Computed values

With HSE03, we obtain for NbP [I4_1md] a calculated band gap of 0.00 eV. When it is measured, the band gap is 0 eV (non-centrosymmetric tetragonal, metallic, no gap).

Calculations on HfN [P6_3mc] with GGA-PBEsol yield a density of states within about 0.2 eV of the Fermi level of 0.705 states/eV per atom, a mean Fermi velocity of 3.811 10⁵ m/s, a shear modulus (Hill average) of 40.32 GPa, a Young's modulus (Hill average) of 113.4 GPa, an energy relative to the P63/mmc structure of 507.1 meV/atom and a Poisson's ratio (Hill average) of 0.406. Experimentally, HfN (Fm-3m) has a shear modulus of 141 GPa (isotropic average) and a Poisson's ratio of 0.28 (sound velocity). Experimentally, HfN (fcc, Fm-3m) has a Young's modulus of 530 GPa.

With PET-MAD-S 1.6 (machine-learned potential), we obtain for B1 TiC a bulk modulus of 247 GPa. Experimentally, it has a bulk modulus of 242.2 GPa (NaCl structure, from elastic constants).

With r²SCAN, we obtain for WMoPt2 [Pm] a formation energy of -0.18 eV/atom.

With PBE+D3(BJ), we obtain for trigonal Te [P3121] (+1.5% biaxial strain in the (11-20) plane, other dimensions held) (remark: without LO-TO splitting) a highest zone-center phonon frequency of 124 cm-1. In experiments on unstrained Te (P3221), the highest zone-centre phonon is 142 cm⁻¹ (Raman).

With LDA, we obtain for SrCaNb2O6 [P4/mmm] (remark: doubtful) a density of states within about 0.2 eV of the Fermi level of 0.242 states/eV per atom.

With PBE+U, we obtain for BaErMn2O5 [P4/nmm] a volume of 13.4 Å³/atom.

With GGA-PBEsol, we obtain for Cd3Mg4S4Se3 [R3m] a density of 3.799 g/cm³, a mean distance to the nearest neighbour of 2.494 Å, a lattice constant a of 4.136 Å, a lattice constant c of 70.78 Å and a mean distance from the Mg site to its 4 nearest neighbours of 2.509 Å.

With PBE+D3(BJ), we obtain for W2MoReTe8 [Pm] a volume of 24.6 Å³/atom.

Calculations on NiZn [R-3m] with GGA-PBE yield a density of states within about 0.2 eV of the Fermi level of 0.758 states/eV per atom, a mean Fermi velocity of 4.208 10⁵ m/s and an energy relative to the P4/mmm structure of 113.4 meV/atom.

Calculations on LaAl2N3 [P-3m1] with GGA-PBEsol yield a bulk modulus of 171 GPa.

Calculations on cubic SrVO3 (FM) with SCAN (remark: doubtful) yield a largest spin moment on one atom of 0.969 μB.

Calculations on In3PAs2 [C2] (C2-type order, 56% pairs of dissimilar atoms) with PBE0 (remark: doubtful: it includes the strain energy of another functional's geometry) yield an energy relative to the C2 order with 50% unlike pairs of 0.899 meV/atom.

Calculations on BaSrHfSnO6 [P4/nmm] with GGA-PBEsol yield a formation energy of -2.85 eV/atom.

With SevenNet-0 (machine-learned potential), we obtain for monoclinic WO3 [P2_1/c] (uniaxially strained by -0.8% along [001]) a volume of 14.4 Å³/atom. In the lab, unstrained WO3 (P21/c) shows a volume of 13.24 Å³/atom (diffraction).

Calculations on Ti6AlSiC4 [P-6m2] (at p = 2 GPa) with GGA-PBE yield a lattice constant a of 3.066 Å, a lattice constant c of 18.10 Å, a density of 4.398 g/cm³, a mean distance to the nearest neighbour of 2.214 Å, a shortest distance from Ti to its first shell of neighbours of 2.072 Å and a longest distance from Ti to its first shell of neighbours of 2.195 Å. As measured, Ti3Si0.5Al0.5C2 (alloy, P63/mmc) at ambient pressure has a density of 4.35 g/cm³ (polycrystal, 298 K).